Simulation summary

With MACE-MPA-0 (machine-learned potential), we obtain for Li6O2ClBr (space group P4/mmm, no. 123) (-2% biaxial strain parallel to (001)) (remark: without LO-TO splitting) an ω_max(Γ) of 557 cm⁻¹. Calculations on Sc2GaAlN4 (space group Cm, no. 8) with PET-OMat-S (machine-learned potential) (remark: without LO-TO splitting) yield an ω_max(Γ) of 674 cm⁻¹. With GGA-PBEsol, we obtain for alpha-germanium telluride (+0.8% biaxial strain parallel to (11-20)) (remark: without LO-TO splitting) an ω_max(Γ) of 128 cm⁻¹. When unstrained GeTe (rhombohedral, R3m) is measured, the highest zone-centre phonon is 140 cm⁻¹ (A1 mode, Raman). Calculations on scheelite lanthanum niobate (+0.5% biaxial strain parallel to (001)) with PET-MAD-S 1.6+D3(BJ) (machine-learned potential) (remark: without LO-TO splitting) yield an ω_max(Γ) of 759 cm⁻¹. In the lab, LaNbO4 (C2/c) shows a highest zone-centre phonon of 803 cm⁻¹ (at room temperature, by Raman spectroscopy, on a polycrystal). With PET-OMat-S (machine-learned potential), we obtain for Fe2Co3Ni3 (space group P-4m2) (remark: without LO-TO splitting) an ω_max(Γ) of 275 cm⁻¹. With PET-OMat-S (machine-learned potential), we obtain for AlVO3 (space group R3c, no. 161) (remark: without LO-TO splitting) an ω_max(Γ) of 675 cm⁻¹. With PBE+D3(BJ)-ATM, we obtain for rock-salt TiN (space group Fm-3m) (+1.5% biaxial strain in the (001) plane) (remark: without LO-TO splitting) an ω_max(Γ) of 545 cm⁻¹. Calculations on Sr2SnNbO6 (space group Pmm2, no. 25) with SevenNet-0 (machine-learned potential) (remark: doubtful; without LO-TO splitting) yield an ω_max(Γ) of 618 cm⁻¹. With GGA-PBE, we obtain for Cd2SSe (space group P3m1, no. 156) (-1.5% biaxial strain parallel to (11-20)) (remark: without LO-TO splitting) an ω_max(Γ) of 254 cm⁻¹. With PET-OMat-S (machine-learned potential), we obtain for NiCuSn3 (space group P3m1) (remark: without LO-TO splitting) an ω_max(Γ) of 173 cm⁻¹. Calculations on hexagonal lanthanum oxide (-1.5% biaxial strain parallel to (0001)) with r²SCAN (remark: without LO-TO splitting) yield an ω_max(Γ) of 444 cm⁻¹. Experimentally, unstrained La2O3 (P-3m1) has a highest zone-centre phonon of 408 cm⁻¹ (single crystal, Raman spectroscopy). Calculations on trigonal tellurium (-2.25% strain along [11-20], no Poisson relaxation) with GGA-PBE (remark: without LO-TO splitting) yield an ω_max(Γ) of 127 cm⁻¹. Experiment gives unstrained Te (crystalline tellurium (helical chains), P3121) a highest zone-centre phonon of 144 cm⁻¹ (Raman spectroscopy). Calculations on AgCrS2 (space group R3m) (+2% biaxial strain in the (0001) plane) with PET-OMat-S (machine-learned potential) (remark: without LO-TO splitting) yield an ω_max(Γ) of 358 cm⁻¹. With PET-MAD-S 1.6 (machine-learned potential), we obtain for wurtzite gallium nitride (+1.5% biaxial strain parallel to (11-20)) (remark: without LO-TO splitting) an ω_max(Γ) of 656 cm⁻¹. Measurements on unstrained GaN (P63mc) find a highest zone-centre phonon of 692 cm⁻¹ (300 K, inelastic x-ray scattering). With PET-OMAD-S (machine-learned potential), we obtain for a sheet of SnO (+2% biaxial strain in its plane) (remark: without LO-TO splitting) an ω_max(Γ) of 449 cm⁻¹. Calculations on Ga2AsBr (space group R3m) with rev-vdW-DF2 (remark: without LO-TO splitting) yield an ω_max(Γ) of 267 cm⁻¹. With GGA-PBE, we obtain for strontium zirconate (space group Pm-3m, no. 221) (fixed BaZrO3 cell) (remark: without LO-TO splitting) an ω_max(Γ) of 481 cm⁻¹. Calculations on Zr3Tl (space group Pm-3n, no. 223) with LDA (remark: without LO-TO splitting) yield an ω_max(Γ) of 248 cm⁻¹. With PBE+D3(BJ), we obtain for AuSbS2 (space group P4mm, no. 99) (remark: without LO-TO splitting) an ω_max(Γ) of 319 cm⁻¹. With SevenNet-0 (machine-learned potential), we obtain for In6AsPO8 (space group P23, no. 195) (remark: without LO-TO splitting) an ω_max(Γ) of 836 cm⁻¹. Calculations on Cd4HgZnS6 (space group Cm, no. 8) with Stillinger-Weber (force field) (remark: without LO-TO splitting) yield an ω_max(Γ) of 421 cm⁻¹. Calculations on WCo2Si (space group Fm-3m, no. 225) with SevenNet-l3i5 (machine-learned potential) (remark: without LO-TO splitting) yield an ω_max(Γ) of 175 cm⁻¹. With GGA-PBE, we obtain for rorisite (CaFCl) (space group P4/nmm) (+2.4% biaxial strain in the (100) plane) (remark: without LO-TO splitting) an ω_max(Γ) of 324 cm⁻¹. With r²SCAN, we obtain for L10 TiGa (uniaxial strain ε = +2.4% along [001]) (remark: without LO-TO splitting) an ω_max(Γ) of 258 cm⁻¹.